DFT results

ordered Sn0.25Si1.25Ge0.5C (#25) by PET-OMat-S (machine-learned potential) (remark: without LO-TO splitting) → highest Γ-point phonon frequency 701 cm⁻¹
Bi2Sb4Te9, 2D slab by rSCAN → hole conductivity effective mass (directional harmonic mean) 0.595 m0
ordered W0.5Mo0.5Se2 (#187), sheared by +3.6% between the [1-100] and [11-20] axes by rSCAN → calculated smallest valence-to-conduction band gap at the same k-point 1.414 eV [experimental value: unstrained W0.5Mo0.5Se2 (alloy, P63/mmc): smallest direct gap 1.6 eV (80 K, reflectance)]
CdZnW2O8 (P2), -1.5% biaxial strain in the (100) plane by PET-OMat-S (machine-learned potential) → average volume per atom 12.3 Å³/atom
MnB2 (manganese diboride) (#191) by PBE (remark: not the ground state) → cell length a 2.984 Å, c-axis length 2.933 Å, theoretical density 5.619 g/cm^3, average nearest-neighbor distance ⟨d_NN⟩ 1.903 Å, min. B–1NN distance 1.723 Å, first-shell B bond distance (max.) 1.723 Å [experimental value: a = 3.009, c = 3.039 Å, density 5.3 g/cm³]
IrNiGe2 (#31), (001) plane strained biaxially by -1% by PBEsol → average volume per atom 14.3 Å³/atom
CuAu-ordered Al0.5Ga0.5As by LDA (remark: doubtful) → ε(0) 13.3
Ta3Mo2 (#69) by AM05 → calculated energy gap 0.00 eV
Sc2GeTe4 (#160) by rev-vdW-DF2 → density of states N(E) averaged over approximately E_F ± 0.2 eV 0.224 states/eV per atom
α-tungsten(VI) oxide (#129), under biaxial strain of -1.5% in the (100) plane, other dimensions fixed by r2SCAN (remark: doubtful) → CBM effective mass 0.27 m0 [experimental value: unstrained WO3 (P21/c): electron mass 0.9 m_e (298 K, approximate value)]
As2Se3, sheet by PBE+D3 → electron affinity χ 3.78 eV
La2TiScO6 (#123) by CHGNet 0.3.0 (machine-learned potential) → average volume per atom 13.0 Å³/atom
KLiSnN2 (#115), (100) plane strained biaxially by -1% by r2SCAN → hole conductivity effective mass (directional harmonic mean) 1.790 m0, ΔE vs. the undeformed cell 1.607 meV per atom, mean biaxial stress (tension positive) -1.302 GPa
Hf2ZrGeO8 (#160) by r2SCAN → cell length a 3.557 Å, c-axis length 34.18 Å, theoretical density 8.628 g/cm^3, average nearest-neighbor distance ⟨d_NN⟩ 2.110 Å
PbSi3C2Ge2 (#156) by PBE (remark: doubtful: it includes the strain energy of another functional's geometry) → formation energy 0.19 eV per atom
LaPb2TaO6 (#12), (001) plane strained biaxially by +1.2% by PBEsol → calculated energy gap 1.76 eV
MnTe, sheet by PBE → density of states N(E) averaged over approximately E_F ± 0.2 eV 0.644 states/eV per atom, degree of spin polarisation around E_F 50.74 %, highest spin moment of any atom 1.667 Bohr magnetons
ordered MoSe0.5Te1.5 (#156), +2% [0001] uniaxial strain by rVV10 → average volume per atom 25.6 Å³/atom
SbSBr (antimony sulfobromide) (#62), (010) plane strained biaxially by +1% by PBE+D3 → calculated energy gap 1.64 eV [experimental value: unstrained SbSBr (Pnma): optical gap 2.2 eV (approximate, light absorption)]
Ga2AlN3 (#156), P3m1-ordered, unlike-pair fraction 33% by PBEsol → cell length a 3.158 Å, c-axis length 15.38 Å, theoretical density 5.213 g/cm^3, average nearest-neighbor distance ⟨d_NN⟩ 1.919 Å
NbVCo (Amm2) by PBE → highest spin moment of any atom 0.000 Bohr magnetons
WHfS3Te (#156) by rev-vdW-DF2 → theoretical density 7.702 g/cm^3, average nearest-neighbor distance ⟨d_NN⟩ 2.543 Å, cell length a 3.343 Å, c-axis length 13.05 Å, mean distance between the hafnium site and the 6 closest atoms 2.705 Å
Cd4SSe3 (Pm) by LDA → calculated energy gap 0.42 eV
Mn3Co6Zn2Sb (#164) by PBE → formation energy -0.04 eV per atom